Task: estimate the WC result for VNaO2S in P4/mmm (on the lattice of NaTaO2S) (remark: doubtful).
Answer: electronic density of states near the Fermi level (within about 0.2 eV) 0.161 states/eV per atom

Q: What does LDA give for titanium disilicide in Immm (remark: doubtful: it includes the strain energy of another functional's geometry)?
A: The ΔHf is -0.49 eV atom⁻¹.
In experiments on TiSi2 (Fddd), the formation enthalpy is -170 kJ/mol, or -0.59 eV per atom (give or take 0.029, by high-temperature calorimetry).